Simulation summary

| Formula | Space group | System | measured | Functional | Computed direct band gap [eV] |
|---|---|---|---|---|---|
| cubic HfO2 | Fm-3m | - | HfO2 (monoclinic, P21/c): smallest direct gap = 5.61 eV (powder, 300 K, diffuse reflectance) | r2SCAN | 4.359 |
| Mg2Zn4SSe5 | P3m1 | - | - | PBE | 1.480 |
| HgZnF4 | I41/amd | - | - | HSE06@PBE | 3.588 |
| LiBGeO4 | I-4 | (001) in-plane biaxial strain of -1.2% | - | HSE06@PBE | 6.986 |
| LaYO3 | P3m1 | - | - | HSE06@PBE | 6.225 |
| Cd2HgS3 | I-4m2 | (001) plane strained biaxially by +2%, remaining dimensions unchanged | - | LDA (VWN) | 0.165 |
| GeSb2Te4 (GST124) | - | nanosheet | - | LDA | 0.536 |
| Tl2SnCl6 (thallium hexachlorostannate) | Fm-3m | (001) in-plane biaxial strain of -3.6% | - | GLLB-SC | 4.225 |
| SiO2 | I4/mmm | +0.5% biaxial strain in the (001) plane | unstrained SiO2 (P42/mnm): optical gap = 8.75 eV (single crystal, 290 K, optical absorption threshold) | HSE06@PBE | 7.181 |
| PbTiO2S | P4/mmm | - | - | HSE06 | 0.853 |
| NaI (sodium iodide) | Fm-3m | (111) in-plane biaxial strain of +0.5% | unstrained NaI (Fm-3m): band gap = 5.9 eV | PBE0 | 5.404 |
| MgZnO2 | Pmc21 | +4.5% shear strain between [001] and [100] | MgZnO2 (alloy, P63mc): band gap = 4.5 eV (film) | SCAN | 2.526 |